Calculated properties

Q: What does DFT (PBEsol) give for K2TeO3 [P-3]?
A: The static dielectric constant is 7.2.

Task: estimate the DFT (PBEsol) result for B3NP2 [Imm2] ((100) biaxial strain, ε = +3%) (remark: doubtful).
Answer: static dielectric constant 9.9

Q: What does r2SCAN meta-GGA give for Pb2ZrGeO6 [Amm2]?
A: The static dielectric constant is 49.0.

Task: estimate the PBE+D3(BJ) result for WSSe [P-3m1] (ε = +1.5% along [11-20], all other strain components zero).
Answer: static dielectric constant 12.5

Task: estimate the DFT (PBE) result for hexagonal La2O3 [P-3m1].
Answer: static dielectric constant 30.7
Measurements on it find a static permittivity of 30 (approximate).

Task: estimate the DFT (PBEsol) result for wurtzite CdS [P6_3mc] ((11-20) biaxial strain, ε = -2.4%) (remark: doubtful).
Answer: static dielectric constant 9.4
In experiments on unstrained CdS (P63mc), the static permittivity is 9.53 (single crystal, SAW substrate).

Q: What does DFT (PBEsol) give for fluorite-type MgF2 [Fm-3m]?
A: The static dielectric constant is 9.9.
In the lab, MgF2 (phase not stated) shows a static permittivity of 5.5 (radar frequency).

Q: What does DFT (PBEsol) give for CaI2 [Pnnm]?
A: The static dielectric constant is 7.8.

Q: What does DFT (PBE) give for wurtzite GaP [P63mc] (remark: doubtful)?
A: The static dielectric constant is 12.6.
In experiments on GaP (zincblende, F-43m), the static permittivity is 11.1 (300 K).

Task: estimate the r²SCAN+D4 result for BP [P6_3mc] (external pressure of 10 GPa).
Answer: static dielectric constant 8.9
In the lab, BP (F-43m) at ambient pressure shows a static permittivity of 11.

Q: What does r2SCAN meta-GGA give for Mg2Cl3Br [P-6m2]?
A: The static dielectric constant is 7.1.

Task: estimate the DFT (PBE) result for SnPbTi2O6 [P4mm].
Answer: static dielectric constant 33.6

Task: estimate the PBE+D3(BJ) result for ordered WSe0.5Te1.5 [P3m1] (remark: doubtful).
Answer: static dielectric constant 16.8

Q: What does DFT (PBEsol) give for Mg4SSe2Te [Pm]?
A: The static dielectric constant is 7.7.

Task: estimate the DFT (PBE) result for AgI [F-43m] ((001) biaxial strain, ε = -3%) (remark: doubtful).
Answer: static dielectric constant 7.4
As measured, unstrained AgI (zinc blende, F-43m) has a static permittivity of 7.

Q: What does DFT (PBE) give for TiSiN2O [Cc]?
A: The static dielectric constant is 9.2.